triclinic O12Pb5Sn3 (P1) was studied in r²SCAN+rVV10 (remark: doubtful), where its hole conductivity effective mass (directional harmonic mean) equals 1.935 mₑ.
Within rVV10, RhPt5 (C2/m) (+3.6% uniaxial strain along [100]) is found to have a DOS near E_F (about ±0.2 eV) of 1.893 states/eV per atom.
Within PET-OMAD-S+D3(BJ) (machine-learned potential), rhombohedral Bi2SSe2 (R-3m) is found to have an average volume per atom of 25.6 Å^3/atom.
tetragonal AgCu6Pt (P4/mmm) was studied in HSE, where its E_form equals -0.08 eV per atom.
Within GGA-PBEsol, CsRbTeSe (P3m1) (remark: doubtful) is found to have a hole conductivity effective mass (directional harmonic mean) of 1.509 mₑ.
Within r²SCAN, β-TaNO (P21/c) (-2% biaxial strain in the (001) plane) (remark: without LO-TO splitting) is found to have a highest phonon wavenumber at q = 0 (without LO–TO splitting) of 883 1/cm. Experiment gives unstrained TaNO (P21/c) a highest zone-centre phonon of 835 cm⁻¹ (powder, Raman at ambient conditions).
Within r²SCAN, La3Al4Ge2 (P-62m) is found to have a DOS near E_F (about ±0.2 eV) of 0.322 states/eV per atom.
Within r²SCAN, FeIr5 (Cmmm) (-1.2% uniaxial strain along [100]) is found to have a cell length a of 3.789 Å, a cell parameter along the b axis of 11.49 Å, a lattice parameter c of 3.830 Å, a calculated density of 20.26 g cm⁻³, an average nearest-neighbor distance of 2.684 Å and a smallest first-neighbour distance of iron of 2.691 Å.
Within PET-OMAD-S (machine-learned potential), monoclinic O6V2Zn (C2) is found to have an average volume per atom of 13.6 Å^3/atom. In the lab, it shows a volume of 11.07 Å³/atom (diffraction).
triclinic ordered Si0.75Ge0.25TeI (P1) (under biaxial strain of -0.75% in the (010) plane) was studied in rVV10 (remark: without LO-TO splitting), where its highest phonon wavenumber at q = 0 (without LO–TO splitting) equals 452 1/cm.
orthorhombic Mo3Nb4Ru (Pmmm) was studied in HSE, where its minimum optical phonon frequency ω_min at the Γ point (imaginary modes negative) equals 96.66 1/cm.
AlInO2 (I4mm) (-1% uniaxial strain along [110]) was studied in r²SCAN, where its mean ε_trans equals 0.163 %.
Within r²SCAN+rVV10, tetragonal AuRu2Y3 (P4/mmm) (uniaxially strained by +3% along [100]) is found to have an average volume per atom of 20.6 Å^3/atom.
Within OFR2, sinoite (N2OSi2) is found to have an average volume per atom of 11.9 Å^3/atom. When N2OSi2 (Cmc21) is measured, the volume is 11.76 Å³/atom (diffraction).
tetragonal As4CaPd2 (I4/mmm) was studied in r²SCAN, where its DOS near E_F (about ±0.4 eV) equals 0.289 states/eV per atom and its highest Γ-point phonon frequency of the simulation cell equals 285.6 1/cm.
Within GGA-PBEsol, cubic CuRhScZn (F-43m) is found to have a DOS near E_F (about ±0.2 eV) of 0.577 states/eV per atom, an average v_F of 5.034 10⁵ m/s, a Drude plasma energy ħω_p averaged over directions of 5.681 eV and a ρ_0λ averaged over transport directions of 8.656 10⁻¹⁶ Ω m².
rhombohedral CaS4Sb2 (R-3m) was studied in rev-vdW-DF2, where its hole conductivity effective mass (directional harmonic mean) equals 0.710 mₑ, its VRH shear modulus G equals 24.14 GPa, its Hill-averaged Young's modulus equals 59.78 GPa, its single-crystal elastic constant C11 equals 93.35 GPa and its single-crystal elastic constant C12 equals 27.76 GPa.
monoclinic ClN3Pb (P2_1/m) was studied in r²SCAN, where its average volume per atom equals 17.2 Å^3/atom.
monoclinic MoTa10V (C2/m) was studied in HSE, where its average volume per atom equals 17.5 Å^3/atom.
tetragonal ordered Mg0.2Hg0.4Zn0.4Se (I-4m2) was studied in HSE, where its calculated E_g (direct) equals 1.339 eV.
LiRh2Sn (Fm-3m) was studied in HSE, where its DOS near E_F (about ±0.2 eV) equals 0.238 states/eV per atom and its average v_F equals 9.466 10⁵ m/s.
monoclinic CdO8Sn3Zn (Cm) (uniaxial strain ∥ [010]: +1.5%, transverse dimensions constant) was studied in r²SCAN, where its E_strained − E_unstrained equals 2.603 meV per atom and its uniaxial stress (+ tensile, − compressive) equals 4.220 GPa.
tetragonal BiMgRb (P4/nmm) was studied in BLYP (remark: doubtful: the gap is so narrow that the bands may be inverted), where its hole conductivity effective mass (directional harmonic mean) equals 0.452 mₑ.
Within WC, Mn2Ge (P63/mmc) (+0.5% biaxial strain in the (0001) plane) is found to have a DOS near E_F (about ±0.2 eV) of 0.932 states/eV per atom, a spin polarisation in the vicinity of the Fermi level of -28.92 % and a maximum site-projected spin moment of 2.637 μ_B.